Within GGA-PBEsol, Pt7Si4 in Imm2 (+0.5% biaxial strain in the (100) plane) is found to have a volume per atom of 14.5 Å3/atom.

BaO3Te in P21/m was studied in r2SCANh, where its calculated bandgap energy equals 3.62 eV. As measured, it has an optical gap of 3.8 eV (from a Tauc plot for direct transitions, at an unstated temperature, by diffuse reflectance, on a powder).

ordered Sn0.125Si0.875 in R3m (+2% (0001) biaxial strain, out-of-plane dimension fixed) was studied in LAK, where its calculated bandgap energy equals 0.64 eV.

Within DFT-LDA, ordered Ga0.5Al0.5As0.5Sb0.5 in P3m1 (+1.2% [1-100] uniaxial strain) is found to have a volume per atom of 25.4 Å3/atom.